DFT results

orpiment (As2S3), under uniaxial strain of -1.2% in the [001] direction | MACE-MPA-0+D3(BJ) (machine-learned potential) | volume per atom: 22.5 A^3/atom; vs expt.: unstrained As2S3 (P21/c): volume 23.38 Å³/atom (diffraction)
Pt2Ni3Pb4 (#156) | r2SCAN | volume per atom: 19.0 A^3/atom
AlSr2NbO6 (#139), P4/mmm atomic arrangement with 100% mixed pairs | SevenNet-l3i5 (machine-learned potential) | volume per atom: 12.2 A^3/atom
Li2RaGeSe4 (#121), under uniaxial strain of -2.4% in the [100] direction | HSE06 | volume per atom: 26.6 A^3/atom
Zr5SSe8Te (#156) | r2SCAN+D3(BJ) | volume per atom: 25.7 A^3/atom
CoAg2Cu2Al5 (#8) | HSE03 | volume per atom: 15.0 A^3/atom
ZrGeO4 (#141) | PBEsol+U | volume per atom: 11.7 A^3/atom; vs expt.: ZrGeO4 (I41/a): volume 10.41 Å³/atom (diffraction)
Sr2ZrTaO6 (#225) | PBEsol | volume per atom: 13.5 A^3/atom
Ti2CN (#12), under uniaxial strain of +3% in the [100] direction | PBEsol | volume per atom: 9.8 A^3/atom
PbCu2O2 (#141) | r2SCAN | volume per atom: 15.0 A^3/atom; vs expt.: PbCu2O2 (C2/c): volume 15.08 Å³/atom (diffraction)
ZnGa2SSe3 (#1) | HSE06 | volume per atom: 23.7 A^3/atom
Co2Se3 (#11) | MACE-MPA-0 (machine-learned potential) | volume per atom: 17.6 A^3/atom